DFT results

MgNi2Al (P4/mmm), on the lattice of MgPt2Al | HISS | calculated bandgap energy 0.00 eV
kesterite-type copper zinc germanium sulfide, +1% biaxial strain in the (100) plane | HSE06 hybrid DFT | calculated bandgap energy 1.97 eV [experiment: unstrained Cu2ZnGeS4 (I-4): band gap 2.11 eV (10 K, optical transmission)]
hafnium silicate (HfSiO4) (P63mc), on the lattice of TiSiO4 | HSE06 hybrid DFT | calculated bandgap energy 6.50 eV [experiment: unstrained HfSiO4 (amorphous): band gap 6.0 eV]
Al6P3As2Sb (P-4m2) | HSE06 hybrid DFT | calculated bandgap energy 1.26 eV
TiZn2Sb (I-4m2) | M06-SX | calculated bandgap energy 0.00 eV
Li2PbGeS4 (I-42m), +2.4% uniaxial strain along [001] | HLE16 | calculated bandgap energy 2.94 eV [experiment: unstrained Li2PbGeS4 (tetragonal, I-42m): band gap 2.41 eV]
TaRu2Co (P4/mmm) | MS2 | calculated bandgap energy 0.00 eV
Au3Ag2In (P-6m2), +1.5% shear strain between [11-20] and [0001] | WC | calculated bandgap energy 0.00 eV